{"formula": "Bi3Nb12ReO36", "sg": "P1", "xc": "r2SCAN meta-GGA", "remark": "the magnetic order is undecided", "net spin moment [μ_B/atom]": 0.04}
{"formula": "CdZn4Se4S", "sg": "Imm2", "xc": "r2SCAN meta-GGA", "remark": "no self-trapped carrier was found", "self-trapping energy for holes [eV]": 0.00}
{"formula": "Y-Rh-Ag compound Y6RhAg5", "sg": "Cmmm", "xc": "r2SCAN meta-GGA", "E_form [eV/atom]": -0.41}
{"formula": "AgZn2AlO4 (silver zinc aluminum oxide)", "sg": "Pmn21", "case": "(010)-oriented surface", "xc": "r2SCAN meta-GGA", "VBM depth below vacuum [eV]": 5.48}
{"formula": "Cu2ZnSiSeS3", "sg": "Cm", "xc": "r2SCAN meta-GGA", "V/N [A^3/atom]": 18.7}
{"formula": "Hf7Nb(P2O7)8", "sg": "P1", "xc": "r2SCAN meta-GGA", "remark": "the magnetic order is undecided", "net spin moment [μ_B/atom]": 0.01}
{"formula": "SrAlSiN3", "sg": "P21", "xc": "HSE06 hybrid DFT", "HSE06 conduction-band complexity factor": 1.8, "HSE06 electron effective mass along the lightest direction [m₀]": 0.53, "HSE06 electron effective mass along the heaviest direction [m₀]": 1.15, "min[E_CB2(k) − E_CB1(k)] for k near the CBM (HSE06) [eV]": 0.22, "assured HSE06 conduction-band complexity factor": 1.7, "assured electron density-of-states effective mass (HSE06) [m₀]": 1.05}
{"formula": "InPS4", "sg": "I-4", "xc": "r²SCAN+rVV10, without spin-orbit coupling, averaged at 300 K, over all directions", "average hole effective mass [m₀]": 0.98}
{"formula": "rocksalt SnTe", "xc": "r²SCAN+rVV10", "bulk modulus [GPa]": 47, "measured": "bulk modulus 37.8 GPa (isotropic average of measured elastic constants)"}
{"formula": "TlAgS (thallium silver sulfide)", "sg": "Pnma", "case": "(100)-oriented surface", "xc": "r2SCAN meta-GGA", "E_surf [J m-2]": 0.22}
{"formula": "MgAl2GeN4", "sg": "Pmn21", "xc": "r2SCAN meta-GGA", "net spin moment [μ_B/atom]": 0.00}
{"formula": "Y3Ni2Zn9", "sg": "Immm", "case": "(011) surface, no spin", "xc": "r2SCAN meta-GGA", "E_vac − E_F [eV]": 3.96}
{"formula": "CoPd15Se32", "sg": "P-1", "xc": "r2SCAN meta-GGA", "largest site-resolved magnetic moment [μB]": 2.27, "magnetisation μ_0M [T]": 0.03}
{"formula": "hexagonal MoTe2", "xc": "r²SCAN+D4", "V/N [A^3/atom]": 25.9, "measured": "volume 24.96 Å³/atom (diffraction)"}
{"formula": "ordered GaTe0.25Se0.75", "sg": "Cm", "xc": "r2SCAN meta-GGA", "density [g/cm³]": 4.87, "E_compound − E_competing phases [meV per atom]": 12, "cohesive energy [eV/atom]": 3.27}
{"formula": "Cu8InGa7O16 (copper indium gallium oxide)", "sg": "P1", "case": "gap: HSE06, wavelength: 589, thickness: 500", "xc": "r²SCAN with independent particles and HSE06's gap", "polarization anisotropy of the absorption onset [eV]": 0.08, "linear absorption coefficient at a wavelength of 589 nm [per μm]": 14.04, "photovoltaic efficiency limit for an absorber thickness of 500 nm [%]": 31.0, "IPA optical dielectric constant": 5.59}
{"formula": "Ba2In7Ge (barium indium germanide)", "sg": "P-4m2", "xc": "r2SCAN meta-GGA", "V/N [A^3/atom]": 29.6}
{"formula": "ordered Ga0.25Al0.75P", "sg": "P-43m", "case": "point defect Be_Al", "xc": "a hydrogen-like model (on r²SCAN's band mass)", "remark": "a hydrogen-like estimate", "trap depth of the deepest defect level, relative to the nearest band edge [eV]": 0.12, "Be acceptor level above the valence band maximum [eV]": 0.12}
{"formula": "La3CSb", "sg": "P4/mbm", "xc": "r2SCAN meta-GGA", "bulk modulus [GPa]": 67}
{"formula": "Ag3SbTe3", "sg": "R-3", "xc": "HSE06 hybrid DFT", "calculated smallest direct band-gap energy E_g,dir [eV]": 1.14, "calculated SOC-corrected band gap [eV]": 0.84}
{"formula": "Ti3C2P", "sg": "P63/mmc", "xc": "r2SCAN meta-GGA", "net spin moment [μ_B/atom]": 0.00}
{"formula": "Ba24MoTe15O72", "sg": "P3m1", "xc": "r2SCAN meta-GGA", "density [g/cm³]": 6.26, "E_compound − E_competing phases [meV per atom]": 1, "cohesive energy [eV/atom]": 4.81}
{"formula": "SrRh3P2 (strontium rhodium phosphide)", "sg": "C2/m", "case": "(11-3)-oriented surface", "xc": "r2SCAN meta-GGA", "E_surf [J m-2]": 1.19}
{"formula": "Cu15TiMo8O32 (copper titanium molybdenum oxide)", "sg": "P1", "xc": "r2SCAN meta-GGA", "E_form [eV/atom]": -1.44}
{"formula": "Zr2ZnAs (zirconium zinc arsenide)", "sg": "P21/m", "case": "(11-2)-oriented surface", "xc": "r2SCAN meta-GGA", "E_surf [J m-2]": 1.50}
{"formula": "Ca-Bi compound CaBi2", "sg": "Cmcm", "xc": "r²SCAN+rVV10", "density [g/cm³]": 8.30, "E_compound − E_competing phases [meV per atom]": -15, "cohesive energy [eV/atom]": 3.08, "density of states at the Fermi level [per eV per atom]": 0.29}
{"formula": "Ag2CO3", "sg": "P21/m", "xc": "HSE06 hybrid DFT", "calculated smallest direct band-gap energy E_g,dir [eV]": 2.67, "calculated SOC-corrected band gap [eV]": 1.89, "measured": "band gap 2.5 eV (monoclinic)"}
{"formula": "La-Pt-Zn compound La3Pt4Zn4", "sg": "Immm", "xc": "r²SCAN+rVV10", "net spin moment [μ_B/atom]": 0.00}
{"formula": "Sm-Rh-Cu compound Sm2Rh2Cu", "sg": "Immm", "xc": "r²SCAN+rVV10", "ω_p,a [eV]": 4.56, "unscreened plasma frequency along b [eV]": 3.57, "ω_p,c [eV]": 4.02, "largest principal plasma frequency [eV]": 4.56}
{"formula": "Hf5CN4", "sg": "R-3m", "case": "dilute Cu solute", "xc": "r2SCAN meta-GGA", "copper heat of solution [eV]": 1.09, "enthalpy of dissolution per Cu atom at saturation [eV]": 1.09, "lattice volume change per dissolved copper atom [Å³]": -0.6, "solution enthalpy difference (at saturation minus from the element) [eV]": 0.00}
{"formula": "K3In2Te4 (potassium indium telluride)", "sg": "Pnnm", "xc": "r²SCAN+rVV10", "V/N [A^3/atom]": 37.7}
{"formula": "CaV2O6 (calcium vanadium oxide)", "sg": "C2/m", "xc": "r2SCAN meta-GGA", "surface oxygen vacancy formation energy [eV]": 3.51}